Simulation summary

At the PBEsol level, CaBe₂Sb₂ (calcium beryllium antimonide) (P3̄m1) shows a cell volume per atom of 22 Å3/atom.
According to PBEsol, Ti3AlC (Pm-3m) has a cell volume per atom of 14 Å3/atom.
At the optB88-vdW level, TiAs (titanium arsenide) (Fm3̄m) ((001)-plane biaxial strain: -1.5%) shows a D(E) averaged from about 0.2 eV below to about 0.2 eV above EF of 0.802 states/eV per atom, a Fermi-surface average of vF of 4.249 10⁵ m/s, an E_strained − E_unstrained of 7.514 meV atom⁻¹ and an average of the two in-plane principal stresses (tension taken as positive) of -4.846 GPa.
At the HSE06 level, Cs₂S (cesium sulfide) (P6₃/mmc) shows a theoretical Eg (direct) of 3.170 eV.
At the PBE level, SbB2As3 (Cmc21) (at 16 GPa) shows a cell volume per atom of 16 Å3/atom.
At the PBEsol level, intermetallic WMoRuCo (Pmmm) (fixed NbMoRuCo cell) shows a nearest-neighbor distance averaged over all atoms of 2.667 Å and a mean W-site bond distance (CN = 12) of 2.704 Å.
At the r2SCAN level, GaAlNP (Cm) ((001)-plane biaxial strain: +0.8%) shows an E_strained − E_unstrained of 1.281 meV atom⁻¹ and an average of the two in-plane principal stresses (tension taken as positive) of 1.744 GPa.
According to revPBE, In3Ag5Se4 (Cm) (remark: doubtful: it includes the strain energy of another functional's geometry) has an enthalpy of formation of 0.0 eV atom⁻¹.
According to LAK, Heusler TiNi2Ga (Fm-3m) (on the lattice of TiNi2Al) has a magnetic moment per atom of 0.1 μ_B/atom.
According to HSE06@PBE, MgCdZn₂S₄ (magnesium cadmium zinc sulfide) (P3m1) ((0001)-plane biaxial strain: +0.5%) has a theoretical band gap of 2.9 eV.
According to PBEsol, Cd₃PbSe₄ (cadmium lead selenide) (Amm2) has an enthalpy of formation of -0.4 eV atom⁻¹.
Experiment gives unstrained LaTiO3 (Pm-3m) a volume of 12.05 Å³/atom (diffraction). At the PET-MAD-S 1.6 (machine-learned potential) level, cubic LaTiO3 (Pm-3m) (+1.2% biaxial strain in the (001) plane) shows a cell volume per atom of 12 Å3/atom.
At the PBE level, InGaAlAs3 (P3m1) shows a G_VRH of 33.46 GPa, a Young's modulus E in the Hill approximation of 83.98 GPa, an elastic stiffness c11 of 106.1 GPa, an elastic stiffness c12 of 34.89 GPa, an elastic stiffness c13 of 28.51 GPa and an elastic stiffness c33 of 118.4 GPa.
At the r²SCAN+D3(BJ) level, GaB₅N₅P (P3m1) shows a cell volume per atom of 10 Å3/atom.
According to Tersoff (force field), SiGe7 (P-43m) (-1.6% biaxial strain in the (111) plane) has a cell volume per atom of 22 Å3/atom.
At the PBE level, VNbO₄ (vanadium niobium oxide) (Cmmm) shows a magnetic moment per atom of 0.3 μ_B/atom.
At the PBEsol level, Mg2Zn2SSe3 (P3m1) (+0.5% biaxial strain in the (0001) plane) (remark: without LO-TO splitting) shows an ω_max(Γ) of 335 cm^-1.
At the rev-vdW-DF2 level, Tl₄Ga₄SSe₇ (Pm) ((001)-plane biaxial strain: +1%) shows a cell volume per atom of 28 Å3/atom.
According to PET-MAD-S 1.6+D3(BJ) (machine-learned potential), Al₃As₂Sb (Imm2) (+2.4% strain applied along the [100] axis) (remark: without LO-TO splitting) has an ω_max(Γ) of 351 cm^-1.
At the BLYP level, YScAlN₃ (yttrium scandium aluminum nitride) (Imm2) (external pressure of 4 GPa) shows a cell volume per atom of 12 Å3/atom.
According to PBE, a nanosheet of Sn₃GeSSe₂Te (remark: doubtful) has an IP of 4.5 eV.
According to PBE, VTi₂ZrN₄ (vanadium titanium zirconium nitride) (P2/m) (+2% (010) biaxial strain, out-of-plane dimension fixed) has a magnetic moment per atom of 0.1 μ_B/atom.
At the SevenNet-0 (machine-learned potential) level, Ta₄CN (P31m) shows an enthalpy of formation of -0.8 eV atom⁻¹.
When HfO2 (phase not stated) at ambient pressure is measured, the electronic permittivity is 4 (from refractive index squared) and the refractive index is 1.95 (infrared). According to LDA, t-hafnium oxide (external pressure of 4 GPa) has a lowest zone-centre optic mode frequency (negative when imaginary) of 109.8 cm^-1, a relative permittivity εr (electronic contribution, averaged over directions) of 5.240, a zero-frequency electronic refractive index (directional average) of 2.289 and a signed birefringence (nε − nω) of -0.092.